* Sc4HfZrO10 (No. 38): SevenNet-0 (machine-learned potential) GH 58.25 GPa, E_Hill 154.8 GPa, maximum zone-centre vibrational frequency of the computational cell 729.1 cm⁻¹, Poisson's ratio νH in the Hill approximation 0.329, polycrystalline P-wave velocity 7.075 km/s, aggregate shear-wave velocity VS 3.570 km/s
* MnFeCo (No. 156): PET-OMat-S (machine-learned potential) GH 124.4 GPa, E_Hill 306.5 GPa, c11 400.4 GPa, c12 107.0 GPa, c13 55.78 GPa, c33 476.3 GPa
* CdHgTe2 (P-4m2): Stillinger-Weber (force field) GH 17.07 GPa, E_Hill 45.15 GPa, mixing enthalpy with respect to F-43m CdTe and F-43m HgTe 0.02 meV per atom, Poisson's ratio νH in the Hill approximation 0.323, polycrystalline P-wave velocity 3.059 km/s, aggregate shear-wave velocity VS 1.565 km/s
* TlSe-type TlInTe2: PET-OMat-S (machine-learned potential) GH 7.71 GPa, E_Hill 20.22 GPa, c11 25.20 GPa, c12 15.15 GPa, c13 8.79 GPa, c33 46.52 GPa
* zinc-blende CdTe (No. 216): LDA GH 15.03 GPa, E_Hill 40.68 GPa, c11 58.33 GPa, c12 40.17 GPa, c44 21.07 GPa, Poisson's ratio νH in the Hill approximation 0.353; vs expt.: shear modulus 13.9 GPa (polycrystal), Young's modulus 37 GPa (zincblende), C11 52.5 GPa, C12 37.4 GPa (single crystal, 300 K), C44 20.95 GPa (zincblende), Poisson's ratio 0.41 (zincblende)
* FePtSi2 (No. 4): PET-OMat-S (machine-learned potential) GH 58.47 GPa, E_Hill 159.6 GPa, Poisson's ratio νH in the Hill approximation 0.365, polycrystalline P-wave velocity 5.223 km/s, aggregate shear-wave velocity VS 2.409 km/s, Debye temperature (elastic) 346.7 K
* InSc2AlO6 (No. 146): SevenNet-l3i5 (machine-learned potential) GH 80.25 GPa, E_Hill 208.3 GPa, c11 306.5 GPa, c12 141.8 GPa, c13 105.9 GPa, c33 243.5 GPa
* Fe3PtPd2 (No. 123): EAM (force field) GH 56.48 GPa, E_Hill 153.8 GPa, c11 284.5 GPa, c12 114.0 GPa, c13 166.2 GPa, c33 204.0 GPa